BiLaBa₂O₆ [R3̄] | r²SCAN+rVV10 | cell volume per atom: 16.9 Å³ per atom
Co₄Rb₂O₇ [C2] | r²SCAN+U | cell volume per atom: 15.6 Å³ per atom
SrGeB2Se6 [P32] | PBEsol | cell volume per atom: 21.7 Å³ per atom
V2O5 [P4/nmm] | r2SCAN | cell volume per atom: 13.0 Å³ per atom [experiment: V2O5 (Pmmn): volume 12.80 Å³/atom (292 K, diffraction)]
Pb₄Ba₃Te₅Se₂ [R3m] | r²SCAN+rVV10 | cell volume per atom: 36.0 Å³ per atom
LiNiRhAs [P4/nmm] | r2SCAN | cell volume per atom: 12.0 Å³ per atom
SmPd2Ge [Pnma] | r2SCAN | cell volume per atom: 18.8 Å³ per atom
Pt5HgP [P4/mmm] | r2SCAN | cell volume per atom: 15.9 Å³ per atom
CoHfGe [Pnma] | r2SCAN | cell volume per atom: 15.1 Å³ per atom
CuS [Pmmn] | PBE | cell volume per atom: 18.6 Å³ per atom [experiment: CuS (P63/mmc): volume 17.04 Å³/atom (diffraction)]
AuKF₄ [P4/mcc] | r2SCAN | cell volume per atom: 18.0 Å³ per atom [experiment: AuKF4 (I4/mcm): volume 17.01 Å³/atom (diffraction)]
GaLu₃O₆ [Cmc2₁] | HSE06 | cell volume per atom: 12.6 Å³ per atom